{"compound": "Ag3CuS2", "space_group": "No. 141", "lab value": "band gap 1.05 eV (room-temperature tetragonal, powder, 300 K, diffuse reflectance)", "method": "r2SCAN", "computed direct gap Eg^dir [eV]": 0.47}